First-principles data

| Crystal | Symmetry | System | Functional | Remark | Result | experimental value |
|---|---|---|---|---|---|---|
| β-aluminum hydride | - | - | DFT-PBE | - | VRH shear modulus G 31.97 GPa; VRH-averaged elastic modulus E 73.06 GPa; C11 69.66 GPa; C12 16.25 GPa; C44 36.06 GPa | - |
| Al3InC2O2 | P3m1 | - | SevenNet-0 (machine-learned potential) | - | E_f -0.92 eV per atom | - |
| monoclinic CaPbF₄(0 1 0) surface | P2₁/m | thickness t = 7.5 Å | PBEsol+D3 | - | IP 6.53 eV | - |
| rhombohedral Li₆AgZn(101̄0) surface | R3̄m | thickness t = 6.5 Å | DFT-r2SCAN | doubtful: it includes the strain energy of another functional's geometry | surface energy γ 0.67 J/m^2 | - |
| monoclinic antimony tribromide | C2/m | two-dimensional structure, 2 layers thick | PBE+D3(BJ) | - | cleavage energy Ecl 0.18 J/m^2 | - |
| w-aluminum nitride | - | substitutional lead impurity at the aluminum site, 4.17% Pb-doped, under +1% (0001) epitaxial strain | PBE+rVV10L | - | net spin magnetisation per cell 0.983 Bohr magnetons; largest atomic spin magnetic moment 0.150 Bohr magnetons | - |
| CsMoFeP2 | I-4m2 | (100) surface, 5.9 Å film | DFT-PBE | doubtful | DOS near EF (about ±0.2 eV) 0.670 states/eV per atom | - |
| Mg2ZnO3 | I4/mmm | (001) surface, 19.0 Å film | DFT-r2SCAN | - | EA 1.81 eV | - |
| orthorhombic ThWB₄ | Cmmm | - | PET-OMat-S (machine-learned potential) | - | E_f -0.54 eV per atom | - |
| cubic K2PtBr6 | Fm-3m | (111) surface, 17.3 Å film | SCAN | doubtful: it includes the strain energy of another functional's geometry | surface energy γ 0.08 J/m^2 | - |
| rhombohedral AlCu(101̄0) surface | R3̄m | thickness t = 4.8 Å | DFT-PBEsol | - | surface energy γ 1.21 J/m^2 | - |
| cubic barium stannate | - | - | PBE0 | - | calculated band gap 2.69 eV | band gap 2.95 eV (cubic perovskite, single crystal, optical transmission) |
| monoclinic ordered Zr₀.₆Ti₀.₄N(1 0 0) surface | C2/m | thickness t = 3.5 Å | DFT-PBE | - | ⟨dNN⟩ 2.050 Å; vertical distance between the film's topmost and bottommost nuclei 2.912 Å; minimum atomic pair distance r_min 1.950 Å | - |
| tetragonal CsTlClI(1 1 0) surface | P4mm | thickness t = 3.4 Å | DFT-PBEsol | - | calculated band gap 2.81 eV | - |
| monoclinic aluminum chloride | C2/m | two-dimensional structure, 2 layers thick | optB88-vdW | - | IP 8.10 eV | - |
| ilmenite-type MgSnO3 | R-3 | - | DFT-PBEsol | - | mean atomic volume 11.6 Å³ per atom | - |
| MgCd2S2Se | P3m1 | - | DFT-PBE | - | mean atomic volume 26.3 Å³ per atom | - |
| rhombohedral iron palladium(112̄0) surface | R3̄m | thickness t = 9.5 Å | MEAM (force field) | - | surface energy γ 2.02 J/m^2 | - |
| monoclinic Mg₂Be₄P₃N(0 1 0) surface | Cm | thickness t = 5.3 Å | DFT-PBEsol | - | IP 4.91 eV | - |
| AgReO4 | I41/a | (001) surface, 8.7 Å film | PBE0@PBE | - | calculated band gap 4.50 eV | - |
| orthorhombic chromium tantalate(1 0 0) surface | Pmn2₁ | thickness t = 6.1 Å | DFT-PBEsol | - | surface energy γ 1.17 J/m^2 | - |
| trigonal TiSSe | P3m1 | two-dimensional structure, 5 layers thick | PBE+D3(BJ) | - | ⟨dNN⟩ 2.450 Å; geometric thickness (center to center of the outermost atoms) 26.03 Å; average interlayer spacing 5.759 Å | - |
| α-lead fluoride(0 1 0) surface | Pnma | thickness t = 7.7 Å | DFT-PBE | - | IP 6.79 eV | - |
| CsKTe3 | Cmc21 | (110) surface, 6.9 Å film | HSE06@PBE | - | IP 4.77 eV | - |
| cubic ordered ZnTe₀.₇₅Se₀.₂₅ | P4̄3m | - | HSE06@PBE | - | calculated band gap 1.99 eV | - |
| In2Al5 | R-3m | (11-20) surface, 6.2 Å film | optB88-vdW | doubtful: it includes the strain energy of another functional's geometry | surface energy γ 0.57 J/m^2 | - |
| monoclinic ordered Sn₀.₅Ge₀.₅Te₀.₇₅Se₀.₂₅ | Cm | - | DFT-PBEsol | doubtful: the gap is so narrow that the bands may be inverted | hole effective mass (harmonic mean over directions) 0.080 m_e | - |
| orthorhombic ordered Hf₀.₅Ti₀.₅O₂(0 1 0) surface | P2₁2₁2 | thickness t = 7.6 Å | DFT-PBEsol | - | calculated band gap 2.61 eV | Hf0.5Ti0.5O2 (orthorhombic, Pbcn): optical gap 3.42 eV (nanostructure, nanocrystalline sputtered film, allowed indirect transition, optical transmission) |
| trigonal InGaAlAs₃ | P3m1 | neutral missing arsenic atom (next to 3 Al and 1 In), periodic cell with 24 atoms | PBE0 | doubtful: the step to a band edge, which was taken from another method's bands, may not hold here | calculated E_gap (HOMO-LUMO) 0.000 eV | - |
| WC-type molybdenum phosphide(112̄0) surface | - | thickness t = 11.3 Å | DFT-PBE | - | workfunction 4.57 eV | - |
| quartz (silica) | P3₂21 | (0001)-oriented surface, thickness t = 11.0 Å | DFT-r2SCAN | - | EA 4.63 eV | SiO2 (amorphous): electron affinity 0.9 eV (298 K) |
| RuRhAl₂ | - | (110)-cut slab, ca. 10 Å thick, outermost aluminum exchanged for titanium | vdW-DF-cx | - | workfunction 4.50 eV | - |